Compound & Space group & System & lab value & Theory & Calculated band gap [eV] \\
\hline
wolframite-type MgWO4 & P2/c & (010) surface, 17.3 Å film & bulk MgWO4 (P2/c): band gap = 4.95 eV (77 K, excitation threshold of thermally stimulated luminescence) & HSE06 & 4.87 \\